Simulation summary

According to PET-OMat-S+D3(BJ) (machine-learned potential), hexagonal ordered GaSe₀.₅S₀.₅ [P-6m2] (-1% biaxial strain in the (0001) plane) has a lowest zone-center optical phonon frequency (negative if imaginary) of 20.98 cm⁻¹. At the r2SCAN meta-GGA level, NiH [Fm-3m] (remark: without LO-TO splitting) shows a highest Γ-point phonon frequency of 549 cm⁻¹. According to r2SCAN meta-GGA, YLuTa2O8 [C2] (-2.4% biaxial strain in the (001) plane) has a hole effective mass (harmonic mean over directions) of 1.813 m₀, a strain-induced change in total energy of 12.81 meV atom⁻¹ and a mean in-plane stress σ_∥ (positive = tensile) of -6.964 GPa. According to DFT (PBEsol), fluorite-type tin(IV) oxide (on the lattice of ZrO2) has an average distance from each atom to its closest neighbor of 2.188 Å and a mean distance d_avg of the 8 nearest atoms from the Sn site of 2.188 Å. According to DFT (PBEsol), a two-dimensional structure of TaS₂ (tantalum disulphide) (-1.6% biaxial strain in its plane) has an electronic DOS in a window of about ±0.2 eV centered on the Fermi energy of 0.718 states/eV per atom, a strain-induced change in total energy of 8.346 meV atom⁻¹ and an avg. in-plane σ_2D (tension > 0) of -2.824 N/m. At the DFT (PBEsol) level, GeCuPF [P4/mmm] shows a volume of 14.5 A^3/atom. At the HSE06 hybrid DFT level, AlBN2 [P-6m2] shows a calculated E_g of 3.30 eV. At the DFT-LDA level, tetragonal BaPbZr₂O₆ [P4/mmm] (-0.5% biaxial strain in the (001) plane) (remark: doubtful) shows a hole effective mass (harmonic mean over directions) of 1.481 m₀. At the MACE-MPA-0 (machine-learned potential) level, monoclinic Ga₂AlAs₃ [Cm] shows a volume of 23.7 A^3/atom. According to HSE06@PBE, orthorhombic InGa₂As₃ [Cmc2₁] has a calculated smallest valence-to-conduction band gap at the same k-point of 0.880 eV. According to PBE+D3(BJ), monoclinic ZrTiSn₂Te₈ [P2/m] (+1.6% biaxial strain in the (100) plane) has a volume of 29.9 A^3/atom. In the lab, unstrained HfS2 (1T octahedral layered, P-3m1) shows a band gap of 1.96 eV. According to revPBE, 1T-HfS2 [P-3m1] (-3.6% biaxial strain in the (0001) plane, other dimensions held) has a calculated E_g of 0.43 eV. At the DFT (PBE) level, orthorhombic CuAlAsBr [I2₁2₁2₁] (-0.8% biaxial strain in the (001) plane) shows a volume of 25.6 A^3/atom. At the WC level, trigonal Ti₂VIr₃ [P3m1] (at 6 GPa) shows an electronic DOS in a window of about ±0.2 eV centered on the Fermi energy of 0.846 states/eV per atom. At the DFT (PBE) level, GeSi2C2Sn [P3m1] (remark: doubtful: it includes the strain energy of another functional's geometry) shows a ΔH_f of 0.11 eV/atom. In experiments on CuInO2 (R-3m), the volume is 13.60 Å³/atom (diffraction). At the DFT (PBE) level, 2H-CuInO2 [P63/mmc] shows a volume of 14.2 A^3/atom. When La (P63/mmc) is measured, the bulk modulus is 24.3 GPa (300 K). According to r2SCAN meta-GGA, alpha-lanthanum metal (started as P63/mmc) has a compression modulus of 23 GPa. Experiment gives unstrained Cs3TaO8 (I-42m) a = 7.394 Å (powder X-ray diffraction). At the r2SCAN meta-GGA level, tetragonal Cs₃TaO₈ [I-42m] (-1.5% biaxial strain in the (110) plane) shows an a of 7.444 Å, a unit-cell edge length c of 8.165 Å, a density ρ of 5.197 g/cm3, an average distance from each atom to its closest neighbor of 1.910 Å, a distance from tantalum to the closest atom in its first coordination shell of 2.008 Å and a longest Ta bond length in the first coordination shell of 2.067 Å. According to PBE+D3(BJ), FeZnAsCl [Cm] (-2.4% biaxial strain in the (001) plane) has a magnetic moment per atom of 0.00 μB per atom. According to PBEsol+D3, monoclinic AuHgPbSb₂ [Cm] has an electronic DOS in a window of about ±0.2 eV centered on the Fermi energy of 0.389 states/eV per atom. According to WC, rhombohedral HfNbCN [R3m] (-1.5% uniaxial strain along [0001]) has an electronic DOS in a window of about ±0.2 eV centered on the Fermi energy of 0.338 states/eV per atom and a mean magnitude of the group velocity on the Fermi surface of 6.626 10⁵ m/s. Experimentally, unstrained NaNO3 (R-3c) has a static permittivity of 6.85 (powder, 292 K, radio-frequency dielectric measurement). According to DFT (PBEsol), calcite-type nitrate of soda (-0.75% biaxial strain in the (0001) plane) has a static dielectric constant κ of 5.5. In experiments on unstrained BaSe (Fm-3m), the bulk modulus is 41.5 GPa. According to r2SCAN meta-GGA, cubic BaSe (barium monoselenide) [Fm-3m] (on the lattice of BaS) has a compression modulus of 59 GPa. At the DFT (PBEsol) level, tetragonal Hf₂Ag [I4/mmm] (+3% biaxial strain in the (001) plane) shows an a of 3.273 Å, a unit-cell edge length c of 11.37 Å, a density ρ of 12.67 g/cm3, an average distance from each atom to its closest neighbor of 2.971 Å, a distance from silver to the closest atom in its first coordination shell of 2.971 Å and a longest Ag bond length in the first coordination shell of 3.273 Å. In experiments on K2PtBr6 (Fm-3m), the volume is 30.80 Å³/atom (diffraction). At the r2SCAN meta-GGA level, cubic dipotassium hexabromoplatinate [Fm-3m] shows a volume of 31.0 A^3/atom. According to r2SCAN meta-GGA, cubic Al₄P₃N [P-43m] has a compression modulus of 109 GPa. At the PBE+D3 level, tetragonal ordered InAs₀.₅P₀.₅ [P-4m2] (+2% uniaxial strain along [001], other dimensions held) shows a calculated E_g of 0.00 eV. At the DFT (PBE) level, hexagonal MgTiNi [P6₂22] shows a volume of 15.9 A^3/atom. At the PBE+rVV10L level, hexagonal ordered Ta₀.₅Nb₀.₅P [P-6m2] (at 16 GPa) shows an electronic DOS in a window of about ±0.2 eV centered on the Fermi energy of 0.155 states/eV per atom and a mean magnitude of the group velocity on the Fermi surface of 3.713 10⁵ m/s. At the DFT (PBE) level, monoclinic Zn₂As₂O₇ (zinc pyroarsenate) [C2/m] (on the lattice of Zn2V2O7) shows a hole effective mass (harmonic mean over directions) of 1.399 m₀. In the lab, Co3S4 (cubic thiospinel, Fd-3m) shows a highest zone-centre phonon of 389 cm⁻¹ (film, Raman spectroscopy). According to MACE-MPA-0 (machine-learned potential), spinel cobalt(II,III) sulfide (+1.5% biaxial strain in the (001) plane) (remark: without LO-TO splitting) has a highest Γ-point phonon frequency of 358 cm⁻¹. According to DFT-LDA, tetragonal Cs₂CuF₄ [I4/mmm] has an electronic DOS in a window of about ±0.2 eV centered on the Fermi energy of 0.179 states/eV per atom, a DOS spin polarization near E_F of -57.17 % and a maximum atom-resolved spin moment of 0.660 μB.